First-principles data

[SevenNet-0 (machine-learned potential)] La3TiO (Pm-3m): Poisson's ratio (Hill) = 0.380, longitudinal wave speed cL in a polycrystal = 3.433 km s⁻¹, shear sound speed (polycrystalline) = 1.513 km s⁻¹, Debye temperature (elastic) = 169.3 K
[MACE-MPA-0 (machine-learned potential)] Sr3CoN3 (Cmcm, #63) (remark: without LO-TO splitting): maximum zone-center phonon frequency (no LO-TO splitting) = 554 cm^-1
[HISS] LaGa2 (P6/mmm, #191), uniaxially strained by +2% along [1-100]: V/N = 24 A^3/atom [measured: unstrained LaGa2 (P6/mmm): volume 23.79 Å³/atom (diffraction)]
[r²SCAN] Zr2Ti5C3N4 (R3m, #160), +2.4% equibiaxial strain in (0001): lattice strain Δd/d0 of the (0001) planes = -1.373 %
[EAM (force field)] Co2PtCu2 (R-3m, #166): B0 = 152 GPa
[GGA-PBEsol] CoPtNi2Si4 (I4mm, #107), I4mm-type order, 20% pairs of dissimilar atoms (remark: doubtful: it relaxed to a cell whose proportions differ from the given one's by over 8%): electronic DOS in a window of about ±0.4 eV centered on the Fermi energy = 0.371 states/eV per atom, energy difference ΔE with respect to the I4mm arrangement having 100% dissimilar-atom pairs = 2.070 meV/atom
[r²SCAN] Rb3SbF6 (R3, #146): computed E_gap = 5.0 eV
[PET-OMat-S (machine-learned potential)] Ti2Fe7 (Fmmm, #69) (remark: without LO-TO splitting): maximum zone-center phonon frequency (no LO-TO splitting) = 408 cm^-1
[r²SCAN] V4Ir4Zn3Cu (I4mm, #107): crystal density = 12.67 g/cm3, ⟨dNN⟩ = 2.527 Å, lattice parameter along the a axis = 4.203 Å, lattice parameter c = 18.28 Å, average Ir-site bond length (14 nearest neighbors) = 2.773 Å
[r²SCAN] FeBiO4 (I4_1/a, #88): electronic DOS in a window of about ±0.4 eV centered on the Fermi energy = 0.248 states/eV per atom, degree of spin polarisation around EF = 68.64 %, largest local magnetic moment (spin contribution) = 2.698 Bohr magnetons
[MACE-MPA-0 (machine-learned potential)] MnFe5Pd2 (Pmmm, #47): formation energy from the elements = 0.1 eV per atom
[HSEsol] WMoIr2Ru4 (Amm2, #38), lattice parameters set to WMoIr2Co4 values: electronic DOS in a window of about ±0.2 eV centered on the Fermi energy = 0.347 states/eV per atom
[PBEsol+D3(BJ)] SiS2 (I4/mcm, #140) (remark: doubtful: it relaxed to a cell whose proportions differ from the given one's by over 8%): V/N = 23 A^3/atom [measured: SiS2 (I-42d): volume 21.34 Å³/atom (diffraction)]
[HSE06+D3] C16H12N8S2 (P-1, #2) (remark: doubtful): hole effective mass (harmonic mean over directions) = 4.107 m₀
[r²SCAN] Pt3Ni3GeSi2 (I-4m2, #119), pressurized to 6 GPa: relative change in volume ΔV/V0 = -2.834 %
[PET-OMat-S (machine-learned potential)] Ta2PdSb3 (P-4m2, #115): minimum optical phonon frequency ω_min at the Γ point (imaginary modes negative) = 79.21 cm^-1
[GGA-PBEsol] PdIn6 (P4/mmm, #123): electronic DOS in a window of about ±0.2 eV centered on the Fermi energy = 0.502 states/eV per atom
[r²SCAN] Mn3AuN (P-4m2, #115), +3% equibiaxial strain in (110): net magnetic moment μ = 0.0 Bohr magnetons per atom
[TASK] PbCd4Te5 (R3m): computed E_gap = 2.0 eV
[vdW-DF] La2MnIr4As3 (P-4m2, #115) (remark: not the ground state): net magnetic moment μ = 0.2 Bohr magnetons per atom
[AM05] AgAlSe2 (Cm, #8) (remark: doubtful: it includes the strain energy of another functional's geometry): energy difference ΔE with respect to the I-42d ordered configuration = 169.8 meV/atom
[LAK] MgRuNi2C (P4/mmm, #123) (remark: doubtful: it includes the strain energy of another functional's geometry): formation energy from the elements = -0.1 eV per atom
[AM05] BiInO3 (Pna21): computed lowest direct band-gap energy E_dir = 2.977 eV
[PET-OMAD-S (machine-learned potential)] PdSn4 (Ccce, #68), +2% equibiaxial strain in (001): V/N = 24 A^3/atom [measured: unstrained PdSn4 (Ccce): volume 23.55 Å³/atom (diffraction)]
[HSE06] Si2CGe (Pmc2_1, #26), -1.5% equibiaxial strain in (100): electronic DOS in a window of about ±0.2 eV centered on the Fermi energy = 0.023 states/eV per atom
[r2SCAN+D3(BJ)-ATM] C8H5ClN4 (P-1, #2), pressurized to 4.5 GPa: V/N = 9 A^3/atom [measured: C8H5ClN4 (P-1) at ambient pressure: volume 11.48 Å³/atom (187 K, diffraction)]
[r²SCAN] La2NiAlO6 (R-3, #148), AFM, alternating (10-10) planes: largest local magnetic moment (spin contribution) = 0.890 Bohr magnetons, energy with respect to the ferromagnetically initialized state = -101.0 meV per Ni atom
[GGA-PBEsol] Ca2AgCuS2F2 (P-4m2, #115), lattice parameters set to Sr2AgCuS2F2 values (remark: doubtful): hole effective mass (harmonic mean over directions) = 0.820 m₀
[LDA] Hf2Ti2In (Pmmm, #47), +2% equibiaxial strain in (001): electronic DOS in a window of about ±0.2 eV centered on the Fermi energy = 1.105 states/eV per atom
[PBEsol+D3(BJ)] CsIO3 (R3m, #160): V/N = 18 A^3/atom [measured: volume 20.37 Å³/atom (296 K, diffraction)]
[GGA-PBEsol] ScMn2In4 (I4/mmm, #139): C13 = 28.25 GPa, C33 = 146.3 GPa, C44 = 27.92 GPa, largest local magnetic moment (spin contribution) = 3.099 Bohr magnetons, Poisson's ratio (Hill) = 0.279, longitudinal wave speed cL in a polycrystal = 3.999 km s⁻¹
[PBEsol+D3] Rb2MgHgF6 (Fm-3m, #225): B0 = 66 GPa